DFT results

r2SCAN meta-GGA run on InNa5S4 in No. 114 finished: atomic volume = 25 Å3/atom
r2SCAN meta-GGA run on cesium pentafluoroaluminate in No. 123 finished: atomic volume = 21 Å3/atom; vs experiment: Cs2AlF5 (Pmn21): volume = 19.29 Å³/atom (295 K, diffraction)
DFT (PBE) run on ZrCuSiP in P4/nmm finished: atomic volume = 15 Å3/atom
r2SCAN meta-GGA run on lanthanum iodide in No. 87 finished: mass per unit volume = 4.11 g/cm^3, energy above the lowest-energy combination of other phases = 30 meV/atom, cohesive energy E_c = 3.67 eV per atom; vs experiment: LaI3 (Cmcm): cohesive energy = 3.67 eV per atom (heats of formation); LaI3 (orthorhombic, Cmcm): density = 5.6 g/cm³ (298 K)